- Sc2SbAsSTe5, 2D sheet: optB88-vdW (remark: doubtful) EA 4.7 eV
- GeAs2Te4 (R-3m, #166), 2D sheet, 1 monolayer: r²SCAN+rVV10 EA 4.3 eV
- YSeF(100) (P4/nmm, #129), slab thickness = 11.5 Å: DFT (r2SCAN) EA 3.5 eV
- Sc3AuO6 (P-1), (100) surface, 12.7 Å film: DFT (LDA) EA 4.0 eV
- SrTe (P63/mmc), (11-20) surface, 11.5 Å film: hybrid DFT (HSE06) EA 2.4 eV; vs expt.: SrTe (Fm-3m): electron affinity 2.4 eV (temperature dependence of conductivity and thermionic emission)
- BaLaNO(100) (Pca21, #29), slab thickness = 11.1 Å: vdW-DF-cx EA 0.5 eV
- AsSeCl, neutral Cl vacancy in a sheet, periodic cell with 36 atoms: HSEsol (remark: doubtful) EA 4.4 eV
- ZnV2O6 (Amm2), (110) surface, 5.6 Å film: OFR2 EA 5.4 eV
- matlockite-type BaFI(100) (P4/nmm, #129), slab thickness = 13.8 Å: LAK EA 1.1 eV
- Th2N2Se(11-20) (P-3m1, #164), slab thickness = 4.0 Å: r²SCAN+SOC EA 2.4 eV
- ordered In2SSe1.5Te0.5 (Pm, #6), 2D sheet, 1 monolayer: HSE06+D3 (remark: doubtful) EA 5.3 eV
- HfO2(100) (C2/m, #12), slab thickness = 10.3 Å: OFR2 EA 2.7 eV; vs expt.: HfO2 (phase not stated): electron affinity 2.7 eV
- Na2PdCl6 (R-3), sheet, 3 layers: r²SCAN+D3(BJ) EA 6.2 eV
- Ag2AuGaF6(010) (C2/m, #12), slab thickness = 12.8 Å: hybrid DFT (HSE06) EA 4.3 eV
- ordered Hg0.5Mg0.5Te(11-20) (R3m, #160), slab thickness = 9.2 Å: DFT (r2SCAN) EA 4.0 eV
- CsVCl6(110) (F-43m, #216), slab thickness = 7.1 Å: HISS EA 5.9 eV
- LaBiO4, slab model of the (001) surface, ~10 Å thick, indexed on the ordered crystal's axes, outermost O replaced by Se: HISS EA 5.3 eV
- ordered Mg2Si0.25Sn0.75(111) (Pm-3m, #221), slab thickness = 11.5 Å: HISS EA 2.8 eV
- Bi2SSe2 (Pnma), (010) surface, 4.1 Å film: DFT (r2SCAN) EA 4.2 eV
- CsPbAs(010) (R3m, #160), slab thickness = 15.3 Å: hybrid DFT (HSE06) EA 2.2 eV
- ordered PbS0.4Se0.2Te0.4(010) (C2/m, #12), slab thickness = 8.7 Å: hybrid DFT (HSE06) EA 3.3 eV
- HfSnPtSe6 (Cm, #8), 2D sheet, 1 monolayer: DFT (PBEsol) EA 4.8 eV
- Cd2P3I (C2/c), (010) surface, 4.6 Å film: hybrid DFT (HSE06) EA 3.7 eV
- RhAsTe(010) (Pca21, #29), slab thickness = 12.3 Å: hybrid DFT (HSE06) EA 4.4 eV
- InSbSSe2 (P3m1, #156), 2D sheet, 1 monolayer: revTPSS (remark: doubtful) EA 4.5 eV
- LiLa2O3H (Immm), (010) surface, 7.5 Å film: DFT (r2SCAN) EA 1.2 eV
- Sc2S2Te(010) (Immm, #71), slab thickness = 7.6 Å: DFT (PBEsol) EA 4.3 eV
- CsYMnBr6(11-20) (P312, #149), slab thickness = 7.0 Å: r²SCAN+rVV10 EA 3.5 eV
- Sn3S5Se (P31m, #157), 2D sheet, 2-layer-thick film: r²SCAN+D3(BJ)-ATM+SOC (remark: doubtful) EA 5.0 eV
- ZrI2, neutral I vacancy (site 1 of 2) in a sheet, periodic cell with 36 atoms: DFT (PBEsol) EA 3.7 eV
- TiSn4S5Se5, sheet: hybrid DFT (HSE06) EA 5.5 eV
- γ-InSe (R3m, #160), 2D sheet, 2-layer-thick film: HSE06+D3 EA 4.3 eV; vs expt.: InSe (layered, R3m): electron affinity 4.45 eV (few layers)